- NaInSe2 (R-3m, No. 166): HSE06 theoretical minimum vertical gap between the valence and conduction bands 2.14 eV, ρ 5.09 g/cm3, ΔE vs. competing phases 24 meV/atom
- NdPS (Pnma, No. 62): r²SCAN (remark: 4f levels left out) theoretical minimum vertical gap between the valence and conduction bands 0.80 eV
- CaFeOSe (Cmc21, No. 36): r²SCAN theoretical minimum vertical gap between the valence and conduction bands 1.34 eV; vs expt.: band gap 2.11 eV (polar orthorhombic layered polymorph (Cmc21), powder, diffuse reflectance UV-visible spectroscopy)
- β-HfNBr: HSE06 theoretical minimum vertical gap between the valence and conduction bands 3.47 eV